{"formula": "triclinic MgGa₂Te₃Se", "sg": "#1", "xc": "MS-PBEl", "calculated minimum vertical band gap [eV]": 1.783}
{"formula": "GaAlP2", "sg": "C2/m", "case": "at 2 GPa", "xc": "PET-OMat-S (machine-learned potential)", "atomic volume [Å^3/atom]": 20.7}
{"formula": "orthorhombic ordered Mg₀.₂₅Zn₀.₇₅Te₀.₅S₀.₂₅Se₀.₂₅", "sg": "#38", "xc": "DFT (PBEsol)", "atomic volume [Å^3/atom]": 25.2}
{"formula": "monoclinic Ba₂LaZrO₆", "sg": "#12", "case": "-2.4% axial strain in the [010] direction", "xc": "optB88-vdW", "calculated E_gap [eV]": 0.00}
{"formula": "orthorhombic NiSbSe", "sg": "#31", "xc": "DFT (PBEsol)", "electron-phonon resistivity at 300 K [micro-ohm cm]": 22.4}
{"formula": "monoclinic Y₆C₃Se₂S", "sg": "#12", "case": "at 4.5 GPa", "xc": "DFT (r2SCAN)", "average DOS within approximately ±0.4 eV of the Fermi level [states/eV per atom]": 0.078}
{"formula": "trigonal ZnO", "sg": "#156", "case": "(0001) in-plane biaxial strain of +2.4%, no out-of-plane cell relaxation", "xc": "DD-RSH-CAM", "calculated minimum vertical band gap [eV]": 3.608, "measured": "unstrained ZnO (P63mc): band gap = 3.37 eV (300 K)"}
{"formula": "trigonal LiYSe₂", "sg": "#156", "xc": "DFT (PBEsol)", "atomic volume [Å^3/atom]": 24.4}
{"formula": "cubic RuCuAl₆", "sg": "#225", "xc": "DFT (r2SCAN)", "density ρ [g/cm³]": 4.752, "mean nearest-neighbour distance [Å]": 2.722, "unit-cell parameter a [Å]": 7.699, "mean Ru-site bond distance (CN = 12) [Å]": 2.722}
{"formula": "monoclinic PdTe₅", "sg": "#10", "xc": "HISS", "average DOS within approximately ±0.2 eV of the Fermi level [states/eV per atom]": 0.264}
{"formula": "tetragonal Ba₂HfS₄", "sg": "#139", "case": "(001)-plane biaxial strain: -0.75%", "xc": "DFT (PBEsol)", "strain-induced change in total energy [meV per atom]": 1.377, "direction-averaged in-plane stress σ_ip (positive for tension) [GPa]": -1.125}
{"formula": "trigonal ordered K₀.₅Na₀.₅ZnP", "sg": "#164", "xc": "SOGGA", "atomic volume [Å^3/atom]": 21.4}
{"formula": "orthorhombic ordered Hf₀.₇₅Ti₀.₂₅C", "sg": "#47", "xc": "DFT (r2SCAN)", "density ρ [g/cm³]": 10.97, "mean nearest-neighbour distance [Å]": 2.265, "unit-cell parameter a [Å]": 3.233, "cell parameter along the b axis [Å]": 4.577, "lattice constant c [Å]": 6.461, "mean Ti-site bond distance (CN = 6) [Å]": 2.261}
{"formula": "AgAl3Bi2Te2", "sg": "P-4m2", "xc": "DFT (r2SCAN)", "atomic volume [Å^3/atom]": 31.5}
{"formula": "rhombohedral LiZnSeCl", "sg": "#160", "xc": "DFT (PBEsol)", "CBM effective mass [m_e]": 0.18}
{"formula": "orthorhombic Cu₆SnWSe₄S₄", "sg": "#44", "case": "(010)-plane biaxial strain: +1.6%", "xc": "DFT (r2SCAN)", "remark": "without LO-TO splitting", "highest optical phonon frequency at Γ [cm⁻¹]": 427}
{"formula": "BaSrCrTaO6", "sg": "F-43m", "case": "at 6 GPa", "xc": "DFT (PBEsol)", "remark": "not the ground state", "lowest zone-centre optic mode frequency (negative when imaginary) [cm⁻¹]": 68.07}
{"formula": "rock-salt CdSe", "case": "at 2 GPa", "xc": "DFT (PBEsol)", "atomic volume [Å^3/atom]": 21.8, "measured": "CdSe (P63mc) at ambient pressure: volume = 28.05 Å³/atom (diffraction)"}
{"formula": "monoclinic La₅Nb₂O₁₂", "sg": "#12", "xc": "hybrid DFT (HSE06)", "E_f [eV/atom]": -3.36}
{"formula": "hexagonal LaCuAl", "sg": "#189", "xc": "r2SCAN+rVV10+SOC", "average DOS within approximately ±0.2 eV of the Fermi level [states/eV per atom]": 0.527}
{"formula": "monoclinic ordered In₀.₅Al₀.₅P₀.₅Sb₀.₅", "sg": "#11", "xc": "hybrid DFT (HSE06)", "remark": "without LO-TO splitting", "highest optical phonon frequency at Γ [cm⁻¹]": 404}
{"formula": "rhombohedral ordered Hg₀.₂Zn₀.₈Te", "sg": "#160", "case": "+3% axial strain in the [1-100] direction", "xc": "Stillinger-Weber (force field)", "lowest zone-centre optic mode frequency (negative when imaginary) [cm⁻¹]": 26.35}
{"formula": "half-Heusler NbRuSb", "sg": "#216", "case": "(001)-plane biaxial strain: -3.6%", "xc": "hybrid DFT (HSE06)", "calculated E_gap [eV]": 0.83}
{"formula": "hexagonal Ti₆GeSi₂", "sg": "#189", "xc": "DFT (r2SCAN)", "atomic volume [Å^3/atom]": 15.9}
{"formula": "hexagonal Sc₆PtAl₂", "sg": "#189", "case": "with the lattice vectors of Hf₆PtAl₂", "xc": "DFT (PBEsol)", "lowest zone-centre optic mode frequency (negative when imaginary) [cm⁻¹]": 86.44}
{"formula": "Cs2YbCl4", "sg": "I4/mmm", "case": "-0.75% biaxial strain in the (001) plane", "xc": "DFT (r2SCAN)", "calculated minimum vertical band gap [eV]": 0.766}
{"formula": "cubic V₆PtNi", "sg": "#200", "xc": "DFT (LDA)", "average DOS within approximately ±0.2 eV of the Fermi level [states/eV per atom]": 1.350}
{"formula": "tetragonal Hf₃Se₂", "sg": "#139", "xc": "DFT (LDA)", "average DOS within approximately ±0.2 eV of the Fermi level [states/eV per atom]": 0.356}
{"formula": "tetragonal ScGaAlN₃", "sg": "#107", "case": "at 8 GPa", "xc": "DFT (r2SCAN)", "atomic volume [Å^3/atom]": 9.5}
{"formula": "tetragonal Rh₅Co", "sg": "#123", "case": "at 3 GPa", "xc": "DFT (r2SCAN)", "remark": "doubtful", "calculated E_gap [eV]": 0.00}
{"formula": "orthorhombic BaYCuS₃", "sg": "#63", "case": "applied [001]–[010] shear of +1.12%", "xc": "DFT (PBEsol)", "lowest zone-centre optic mode frequency (negative when imaginary) [cm⁻¹]": 61.78}
{"formula": "monoclinic ordered FrTlI₀.₅Br₁.₅", "sg": "#6", "xc": "DFT (PBEsol)", "remark": "doubtful", "reciprocal of the direction-averaged inverse hole effective mass [m_e]": 1.048}